First-principles data

According to PBEsol, fully quasi-harmonic, triclinic KGaTeO5 in P-1 has a mean linear thermal expansion coefficient at 300 K (full QHA, PBEsol) of 15.6 ppm/K.

At the DFT (PBE) level, cubic Y3Au3Sb4 in I-43d shows an E_f of -0.8 eV per atom.

According to G₀W₀@r2SCAN, monoclinic RbBa2(N3)5 in P2/c has a computed difference between the direct and fundamental G0W0 band gaps without excitonic effects of 0.08 eV.

In the lab, AlWO4 (C2/m) shows a volume of 9.78 Å³/atom (diffraction). At the DFT (r2SCAN) level, orthorhombic AlWO4 in Pmmm shows an average volume per atom of 10 Å³ per atom.

At the DFT (PBE) level, trigonal Ag2MnF6 in P-3m1 shows an E_f of -1.8 eV per atom.

At the DFT (r2SCAN) level, CaRuGe in Pnma shows an E_f of -0.5 eV per atom.

According to DFT (PBE), Cs7Na5Se4 in F-43m has a magnetic moment of 0.0 μ_B/atom.

At the r2SCAN+rVV10 level, orthorhombic LaSiSb in Cmcm shows an average volume per atom of 27 Å³ per atom.

According to DFT (PBE), Na3U2Sb4 in P63/mcm has an E_f of -0.1 eV per atom.

According to G₀W₀@HSE06, orthorhombic K2PdBrF3 in Pma2 has a lowest direct QP gap from one-shot GW starting from HSE06 of 5.33 eV and a minimum direct gap minus fundamental gap (G0W0 on HSE06) of 0.00 eV.

At the DFT (r2SCAN) level, monoclinic Li3MgOsO5 in C2/c shows an E_f of -2.0 eV per atom.

At the DFT (r2SCAN) level, monoclinic FeNiSi2 in P21 shows an E_f of -0.4 eV per atom.

According to r2SCAN+U, trigonal Ca2MnO3 in P-3m1 has a magnetic moment of 0.0 μ_B/atom.

At the r2SCAN+rVV10 level, tetragonal Cs6PtSeI2 in P4/nmm shows an E_f of -1.1 eV per atom.

At the r2SCAN+rVV10 level, trigonal KRh3Te3 in P31m shows an average volume per atom of 26 Å³ per atom.

At the hybrid DFT (HSE06) level, CaFeO(PO4) in C2/c shows an E_f of -2.5 eV per atom.

At the r2SCAN+rVV10 level, trigonal Cu2As2Te3I2 in P-3m1 shows an average volume per atom of 28 Å³ per atom.

At the r2SCAN+rVV10 level, orthorhombic stannous bromide (SnBr2) in Pnma shows an average volume per atom of 33 Å³ per atom.

At the r2SCAN+rVV10 level, monoclinic Li2CoVO4 in Pc shows an E_f of -2.2 eV per atom.

According to DFT (r2SCAN), half-Heusler MgPdSb in F-43m has a bulk modulus B of 91 GPa.

According to DFT (r2SCAN), tetragonal PbCuF4 in I4/mcm has a largest atom-resolved magnetic moment of 0.75 Bohr magnetons, a μ_0M_s of 0.00 T and an E(lowest non-FM order) − E(FM) of -2 meV per magnetic atom.

As measured, CsVCl3 (P63/mmc) has an ordered moment of 1.9 μB (CsNiCl3 type, single crystal, for V, extrapolated to 0 K). According to hybrid DFT (HSE06), hexagonal perovskite cesium trichlorovanadate(II) has a largest atom-resolved magnetic moment of 2.45 Bohr magnetons and a μ_0M_s of 0.00 T.

At the r2SCAN+U level, Na3CoGeO5 in P21 shows a crystallographic density Dx of 3.41 g/cm³ and a decomposition energy ΔEd (compound minus competing phases) of 76 meV per atom.

Experimentally, Na3P (Na3As type, P63/mmc) has a formation enthalpy of -32 kcal/mol. At the r2SCAN+rVV10 level, cubic trisodium phosphide (Na3P) in Fm-3m shows an E_f of -0.4 eV per atom.